{"formula": "pyrophanite (MnTiO3)", "sg": "R-3", "xc": "BLYP", "volume [Å³/atom]": 11, "expt.": "volume = 10.89 Å³/atom (diffraction)"}
{"formula": "monoclinic tantalum pentachloride", "sg": "C2/m", "xc": "r2SCAN+D3", "volume [Å³/atom]": 27, "expt.": "volume = 26.38 Å³/atom (193 K, diffraction)"}
{"formula": "hemimorphite (Zn4Si2O7(OH)2·H2O)", "xc": "vdW-DF2", "isotropic shear modulus [GPa]": 24.0, "isotropic Young's modulus [GPa]": 65.2, "isotropic Poisson's ratio": 0.356, "elastic constant C11 [GPa]": 102, "elastic constant C12 [GPa]": 74.7, "elastic constant C13 [GPa]": 47.8, "expt.": "shear modulus = 27 GPa (orthorhombic hemimorphite, Brillouin spectroscopy), Poisson's ratio = 0.345 (single crystal, Brillouin scattering)"}
{"formula": "Rh2O3", "sg": "R-3c", "xc": "HSE06", "lattice constant a [Å]": 5.104, "lattice constant c [Å]": 13.849, "expt.": "a = 5.108, c = 13.87 Å (corundum, low-temperature modification)"}
{"formula": "orthorhombic LaGaO3", "sg": "Pnma", "xc": "vdW-DF2", "elastic constant C33 [GPa]": 247, "elastic constant C44 [GPa]": 79.6, "elastic constant C66 [GPa]": 90.2}
{"formula": "monazite cerium(III) phosphate", "xc": "r2SCAN0", "calculated least direct gap [eV]": 6.00}
{"formula": "B2 HfRh", "xc": "optB86b-vdW", "spin moment of Rh [μB]": 0.00}
{"formula": "cubic Mg3Al2Si3O12", "sg": "Ia-3d", "xc": "PBE", "remark": "the highest of several", "LO phonon at Γ [cm⁻¹]": 1007}
{"formula": "EuGa2Se4", "sg": "Fddd", "xc": "HSEsol", "spin moment of Eu [μB]": 6.94}
{"formula": "PrLuSe3", "sg": "Cmcm", "xc": "LAK", "lattice constant a [Å]": 4.085, "lattice constant b [Å]": 13.321, "lattice constant c [Å]": 10.076, "expt.": "a = 4.005, b = 12.996, c = 9.865 Å (single crystal, 193 K, single-crystal X-ray diffraction, on the paper's own axes)"}
{"formula": "tetragonal La5Si3", "sg": "I4/mcm", "xc": "HSE06", "formation energy [eV/atom]": -0.7}
{"formula": "spinel tricobalt tetrasulfide", "xc": "MACE-MPA-0 (a learned potential that was trained on PBE), at its own relaxed structure and not DFT's", "formation energy [eV/atom]": -0.4, "expt.": "formation enthalpy = -360 kJ/mol (298 K, thermochemical tables)"}
{"formula": "B1 rubidium bromide", "xc": "r2SCAN", "volume [Å³/atom]": 42, "expt.": "volume = 40.65 Å³/atom (diffraction)"}
{"formula": "rock-salt RbI", "sg": "Fm-3m", "xc": "LDA", "static dielectric constant": 5, "expt.": "static permittivity = 5 (NaCl structure, 350 K)"}
{"formula": "NaCeP2Se6", "sg": "P21/c", "xc": "optB86b-vdW", "lattice constant a [Å]": 12.103, "lattice constant b [Å]": 7.683, "lattice constant c [Å]": 11.663, "cell angle β [degrees]": 111.72}
{"formula": "corundum-type V2O3", "sg": "R-3c", "xc": "AM05", "magnetic moment [μB/atom]": 0.4}
{"formula": "D022 titanium trialuminide", "xc": "vdW-DF2", "lattice constant a [Å]": 3.871, "lattice constant c [Å]": 8.711, "expt.": "a = 3.854, c = 8.584 Å (diffraction)"}
{"formula": "monoclinic RbBa2P5O15", "sg": "Pc", "xc": "rVV10", "lattice constant a [Å]": 8.722, "lattice constant b [Å]": 7.335, "lattice constant c [Å]": 13.900, "cell angle β [degrees]": 128.34}
{"formula": "rocksalt vanadium nitride", "xc": "r2SCANh", "calculated band gap [eV]": 0.9, "expt.": "band gap = 0 eV (NaCl type, a metal, no gap)"}
{"formula": "orthorhombic La4FeSb2Se10", "sg": "Pbcm", "xc": "PBE+D3", "remark": "D3 may have made this false", "calculated least direct gap [eV]": 0.17}
{"formula": "rutile tin dioxide", "xc": "vdW-DF3-opt2", "lattice constant a [Å]": 4.783, "lattice constant c [Å]": 3.229, "expt.": "a = 4.737, c = 3.185 Å (tetragonal)"}
{"formula": "SbSeI", "sg": "Pnma", "xc": "BLYP", "remark": "it relaxed far from the starting structure", "calculated band gap [eV]": 1.4, "expt.": "optical gap = 1.66 eV (single crystal, 300 K, optical transmission)"}
{"formula": "Tl2Te", "sg": "C2/c", "xc": "HSEsol", "formation energy [eV/atom]": -0.3, "expt.": "formation enthalpy = -19.2 kcal/mol (298 K)"}
{"formula": "OsO2", "sg": "P42/mnm", "xc": "vdW-DF2", "formation energy [eV/atom]": -1.3, "expt.": "formation enthalpy = -70.4 kcal/mol (298 K)"}